Formula & Space group & Case & Theory & Remark & Maximum zone-center phonon frequency (no LO-TO splitting) [1/cm] & experiment \\
\hline
TaWAl & #187 & - & DFT-PBEsol & without LO-TO splitting & 248 & - \\
Al2GaInP4 & P3m1 & - & PW91 & without LO-TO splitting & 432 & - \\
Al$_3$Sb & #139 & - & PBE+D3(BJ) & doubtful: differences from other cells or methods may come from unequal k-meshes, smearings or other settings; without LO-TO splitting & 232 & - \\
NaAs & P4/mmm & - & PBE+D3 & without LO-TO splitting & 226 & - \\
HfNbN$_2$ & #187 & - & DFT-PBE & without LO-TO splitting & 623 & - \\
Lu2O3 & R3m & - & DFT-PBEsol & without LO-TO splitting & 595 & Lu2O3 (Ia-3): highest zone-centre phonon 612 cm⁻¹ (Raman) \\
Ta2NbC3 & Amm2 & - & SevenNet-0 (machine-learned potential) & without LO-TO splitting & 585 & - \\
nickel disilicide & #225 & -2% uniaxial deformation along [001] & DFT-PBEsol & without LO-TO splitting & 355 & - \\
L10 PdZn & - & -2% uniaxial deformation along [100] & DFT-PBEsol & without LO-TO splitting & 217 & - \\
wurtzite aluminum phosphide & #186 & - & DFT-PBE & without LO-TO splitting & 427 & - \\
Cs$_2$Ge$_2$Cl$_3$I$_3$ & #115 & - & MACE-MPA-0 (machine-learned potential) & without LO-TO splitting & 197 & - \\
TiTaC$_2$ & #123 & -1% uniaxial deformation along [100] & DFT-r2SCAN & without LO-TO splitting & 624 & - \\